- Al$_{4}$GeO$_{8}$ (space group C2/m), uniaxial strain ∥ [100]: -2%: HSE06 computed minimum vertical band gap 6.039 eV
- SrSi2-type barium disilicide, (001) plane strained biaxially by +2.4%, remaining dimensions unchanged: HSE06 computed minimum vertical band gap 0.388 eV, strain energy 11.29 meV/atom, mean in-plane stress σ$_{∥}$ (positive = tensile) 2.890 GPa; vs experiment: BaSi2 (Pnma): smallest direct gap 1.39 eV (film, 500 nm, 295 K, direct absorption edge from photocurrent spectrum)